formula  symmetry  case  experiment  functional  remark  result
PtHfSi  F-43m  +2.4% equibiaxial strain in (001)  -  PBEsol  -  Poisson's ratio from the Hill-averaged bulk and shear moduli 0.313; polycrystalline longitudinal elastic wave velocity vl 4.572 km/s; polycrystalline shear wave velocity 2.384 km/s; Debye temperature from elastic constants 298.9 K
AlBaGeH  P3m1  -  -  PET-OMAD-S (machine-learned potential)  -  Hill shear modulus 35.46 GPa; polycrystalline Young's modulus (Hill) 84.98 GPa; elastic stiffness c11 114.7 GPa; elastic stiffness c12 31.29 GPa; elastic stiffness c13 23.64 GPa; elastic stiffness c33 59.28 GPa
wurtzite ZnO  P63mc  -1.6% biaxial strain in the (0001) plane  -  PBEsol  -  (0001) out-of-plane strain 1.612 %
O3-LCO  -  5 GPa  LiCoO2 (R-3m) at ambient pressure: a = 2.816, c = 14.08 Å (powder X-ray diffraction); LiCoO2 (layered rhombohedral, R-3m) at ambient pressure: density = 5.05 g/cm³  PBEsol  -  unit-cell parameter a 2.795 Å; c-axis length 13.58 Å; mass density 5.306 g/cm^3; mean nearest-neighbour (NN) spacing 1.936 Å; distance from cobalt to the closest atom in its first coordination shell 1.898 Å; largest Co–ligand distance in the first coordination shell 1.898 Å
CdTl2Cl4  I4/mmm  -  -  rSCAN  doubtful  hole effective mass (harmonic mean over directions) 0.775 m_e
ordered Ti0.5Hf0.5C  P4/mmm  -  -  LDA  -  near-Fermi-level density of states (DOS, window half-width ≈ 0.2 eV) 0.150 states/eV per atom; mean magnitude of the group velocity on the Fermi surface 5.273 10⁵ m/s
AuIn2  Fm-3m  +1% uniaxial strain along [001]  unstrained AuIn2 (Fm-3m): resistivity = 8 μΩ cm (295 K, quoted from Jan et al.)  PBEsol  -  ρ(300 K) 7.8 micro-ohm cm
rock-salt hafnium nitride  -  +3% equibiaxial strain in (001)  -  PBE  -  in-plane ρλ product 7.106 10⁻¹⁶ Ω m²; ρ0λ along c 6.481 10⁻¹⁶ Ω m²; energy relative to the unstrained structure 37.02 meV atom⁻¹; average in-plane stress (σxx + σyy)/2 (tensile > 0) 16.09 GPa
CsRb3H4  Pm-3m  -  -  PBEsol  -  electron effective mass m* 0.46 m_e
Cd2SrP2  C2/m  -  -  PBEsol  -  Hill shear modulus 37.56 GPa; polycrystalline Young's modulus (Hill) 93.46 GPa; highest Γ-point phonon frequency of the simulation cell 287.5 cm^-1; Poisson's ratio from the Hill-averaged bulk and shear moduli 0.244; polycrystalline longitudinal elastic wave velocity vl 4.548 km/s; polycrystalline shear wave velocity 2.647 km/s
ZrTi3N4  Pm-3m  -  -  PET-OMAD-S (machine-learned potential)  -  Hill shear modulus 147.8 GPa; polycrystalline Young's modulus (Hill) 370.7 GPa; highest Γ-point phonon frequency of the simulation cell 637.2 cm^-1; E_mix (ref. TiN and ZrN, both Fm-3m) 65.96 meV atom⁻¹; Poisson's ratio from the Hill-averaged bulk and shear moduli 0.254; polycrystalline longitudinal elastic wave velocity vl 8.628 km/s
TaWMoC2  R3m  -  -  PBEsol  -  in-plane ρλ product 10.21 10⁻¹⁶ Ω m²; ρ0λ along c 13.08 10⁻¹⁶ Ω m²; Poisson's ratio from the Hill-averaged bulk and shear moduli 0.302; polycrystalline longitudinal elastic wave velocity vl 6.083 km/s; polycrystalline shear wave velocity 3.240 km/s; Debye temperature from elastic constants 473.1 K
ScP2  P6/mmm  -  -  revPBE  -  volume 17.1 Å^3/atom
hcp magnesium  P6_3/mmc  +0.5% equibiaxial strain in (0001)  unstrained Mg (hcp, P63/mmc): resistivity = 4.5 μΩ cm (in the basal plane, 293 K), resistivity = 3.78 μΩ cm (single crystal, along c), electron–phonon coupling constant = 0.29 (tunnelling, proximity tunnel effect)  PBEsol  -  lowest Γ-point phonon frequency excluding acoustic modes (imaginary reported as negative) 128.7 cm^-1; ab-plane electron-phonon resistivity at room temperature 4.089 micro-ohm cm; ρph(300 K) along c 3.562 micro-ohm cm; electron-phonon coupling strength λ 0.248; electronic MFP λe (T = 300 K) 25.75 nm
InBPSb  R3m  +3% equibiaxial strain in (0001)  -  PBEsol  -  unit-cell parameter a 4.016 Å; c-axis length 19.35 Å; mass density 5.130 g/cm^3; mean nearest-neighbour (NN) spacing 2.211 Å; distance from phosphorus to the closest atom in its first coordination shell 1.952 Å; largest P–ligand distance in the first coordination shell 1.952 Å
AuZn  Pm-3m  on the lattice of CuZn  unstrained AuZn (CsCl type, Pm-3m): band gap = 0 eV (a metal, no gap)  LDA  -  calculated energy gap 0.00 eV
211 MAX phase AlTi2C  -  -  a = 3.04, c = 13.6 Å (powder, XRD), density = 4.1 g/cm³ (211 MAX phase)  PBEsol  -  unit-cell parameter a 3.038 Å; c-axis length 13.64 Å; mass density 4.105 g/cm^3; mean nearest-neighbour (NN) spacing 2.285 Å; distance from aluminum to the closest atom in its first coordination shell 2.872 Å; largest Al–ligand distance in the first coordination shell 3.038 Å
half-Heusler yttrium platinum antimonide  -  -  a = 6.538 Å (MgAgAs type)  r²SCAN  -  unit-cell parameter a 6.585 Å; mass density 9.438 g/cm^3; mean nearest-neighbour (NN) spacing 2.851 Å
rutile tin dioxide  P4_2/mnm  6 GPa  SnO2 (P42/mnm) at ambient pressure: band gap = 3.5 eV (approximate)  PBE0@PBE  -  calculated energy gap 3.78 eV
AgCuI2  P-4m2  -  -  PBEsol  -  Debye temperature from elastic constants 142.5 K
cubic Laves phase Mo2Zr  -  5 GPa  -  vdW-DF-C09  -  near-Fermi-level density of states (DOS, window half-width ≈ 0.2 eV) 0.539 states/eV per atom
stishovite (silica)  -  -  SiO2 (amorphous): electron mass = 0.5 m_e (film, tunnelling effective mass, thermally grown thin oxide, Fowler-Nordheim tunnelling)  LDA  -  electron effective mass m* 0.47 m_e
cubic sodium selenoantimonate  -  +1% equibiaxial strain in (001)  unstrained Na3SbSe4 (I-43m): volume = 26.38 Å³/atom (diffraction)  PET-OMat-S (machine-learned potential)  -  volume 27.3 Å^3/atom
Pb2SnLa  P4/mmm  -  -  PET-OMAD-S (machine-learned potential)  -  volume 28.6 Å^3/atom
moissanite-6H (silicon carbide)  -  ε = +3% along [0001], all other strain components zero  unstrained SiC (6H, P63mc): hole mass = 1 m_e  GFN1-xTB (tight binding)  -  hole effective mass (harmonic mean over directions) 0.989 m_e; energy relative to the unstrained structure 13.60 meV atom⁻¹; tension-positive uniaxial stress 12.56 GPa
Al5Ag  P2/m  -  -  EAM (force field)  without LO-TO splitting  ω_max(Γ) 284 cm^-1
LiBSiO4  I-4  (001)-plane biaxial strain: +1.6%, cell clamped out of plane  -  HSE06@PBE  -  calculated minimum direct band gap 8.727 eV
ordered Cs0.75K0.25Br  Pm-3m  -  -  PBEsol  -  mass density 3.537 g/cm^3; mean nearest-neighbour (NN) spacing 3.542 Å; unit-cell parameter a 7.085 Å; average nearest-neighbor distance around K (CN = 6) 3.542 Å; average nearest-neighbor distance around Cs (CN = 6) 3.542 Å
hexagonal close-packed lutetium  -  -  -  PBE  doubtful  near-Fermi-level density of states (DOS, window half-width ≈ 0.2 eV) 1.734 states/eV per atom
AlB2-type scandium diboride  P6/mmm  -  -  PBE  -  near-Fermi-level density of states (DOS, window half-width ≈ 0.2 eV) 0.309 states/eV per atom; mean magnitude of the group velocity on the Fermi surface 5.972 10⁵ m/s
VTi2C2N  I4mm  -  -  LDA  -  volume 9.1 Å^3/atom
zinc-blende CdTe  F-43m  +1.2% biaxial strain in the (001) plane  unstrained CdTe (F-43m): electron mass = 0.11 m_e (298 K)  PBE  -  electron effective mass m* 0.05 m_e